Computed values

| Crystal | Space group | Case | measured | Functional | Remark | Result |
|---|---|---|---|---|---|---|
| GaIr2Ta | P4/mmm, no. 123 | - | - | DFT (r2SCAN) | - | shear modulus 128 GPa; Young's modulus 333 GPa |
| Co3Mn2Si | Cmmm, no. 65 | - | - | the RPA on formation and cohesion (on r2SCAN's orbitals) | from α-Mn and ferromagnetic hcp Co | formation energy by the RPA -0.22 eV per atom |
| BrGaSr2 | Cmcm, no. 63 | - | - | r2SCAN+rVV10 | - | net moment 0.1 μB per atom |
| LiAlSe2 (lithium aluminum diselenide) | Pna21, no. 33 | - | band gap 3.6 eV (powder, optical band gap) | hybrid DFT (HSE06) | - | theoretical least direct gap 4.22 eV; theoretical band gap with spin-orbit coupling 4.10 eV |
| ilmenite-type cadmium metagermanate | - | - | - | r2SCAN+rVV10 | - | energy of formation -1.7 eV per atom |
| AlCZr2 MAX phase | - | compare: mixture | - | DFT (PBEsol) | - | band gap in PBEsol 0.00 eV |
| AlN2Zr4 | P63/mmc, no. 194 | (0001) facet | - | DFT (r2SCAN) | on (0001), next to Zr | barrier to splitting adsorbed H2 in r2SCAN 0.02 eV; transition-state energy for splitting H2 in r2SCAN -0.36 eV; energy of H2's fragments side by side in r2SCAN -2.26 eV |
| Ge4Sc2Zr3 | P21/c, no. 14 | - | - | DFT (PBEsol) | - | volume 19 Å³ per atom |
| BeCdGe2P4 | I-4, no. 82 | - | - | the study of doping limits (r2SCAN, against HSE06's band edges) | - | n-type doping limit below the conduction-band bottom 0.16 eV; p-type doping limit above the valence-band top 0.25 eV; lower doping limit 0.16 eV |
| arsenopyrite-type AsFeSe | - | - | density 7.24 g/cm³ (arsenopyrite type, 298 K, X-ray density) | DFT (r2SCAN) | - | density 7.41 g/cm³; energy above competing phases 82 meV/atom; cohesive energy 3.56 eV/atom |
| Cu3AsS4 | P-43m | (221) surface | - | DFT (r2SCAN) | - | surface energy 0.3 J/m² |
| CuGaHg2Se4 | I-4, no. 82 | nonmagnetic calculation | - | DFT (r2SCAN) | - | density 6.95 g/cm³; cohesive energy 2.64 eV/atom; states at Fermi level 0.004 per eV per atom |